Calculated properties

Cobalt replacing iron (site 1 of 3) in YFe$_3$ in R$\bar{3}$m, no. 166 (3.7% Co) was studied in DFT-PBEsol, where its cell length a equals 4.989 Å, its cell parameter along the c axis equals 23.81 Å, its ⟨d$_{NN}$⟩ (dopant site, 7-fold coordination) equals 2.476 Å and its volumetric strain based on volume per atom equals 0.168 %.
niobium(IV) pyrophosphate (NbP$_2$O$_7$) in Pa$\bar{3}$, no. 205 was studied in DFT-PBEsol, where its cell length a equals 8.354 Å. In the lab, it shows a = 8.083 Å (diffraction).